First-principles data

trigonal NiPt$_2$S$_6$ (P-31m) | HSE06 | calculated band gap: 0.55 eV
triclinic EuAg$_{23}$MgRh$_7$F$_{48}$ (P1) | HSE06 | calculated band gap: 0.00 eV
monoclinic Mg$_2$InAl$_3$Te$_4$Se$_4$ (P2) | HSE06 | calculated band gap: 2.43 eV
monoclinic MgZnGa$_2$S$_5$ (Pm) | HSE06 | calculated band gap: 1.95 eV
hexagonal K$_2$Ba$_3$Bi$_3$ (P6$_3$/mcm) | r2SCAN+rVV10 | calculated band gap: 0.00 eV
tetragonal Li$_2$SrBr$_4$ (P4$_1$22) | HSE06 | calculated band gap: 5.82 eV
Ag4MnRu3(SO4)8 (C2/m) | r2SCAN | calculated band gap: 0.00 eV
GeO(SO4) (C2/c) | evGW0 | calculated band gap: 7.13 eV
orthorhombic SrCuScS$_3$ (Cmcm) | DD-r2SCANH with spin-orbit coupling | calculated band gap: 2.13 eV [lab value: band gap = 2.24 eV (powder, diffuse reflectance)]
cubic HoGaO$_3$ (Ia-3) | HSE06 (remark: 4f levels left out) | calculated band gap: 5.14 eV
tetragonal FeNiGa$_4$ (P4/mmm) | HSE06 | calculated band gap: 0.00 eV
trigonal MgZrF$_6$ (P312) | HSE06 | calculated band gap: 9.17 eV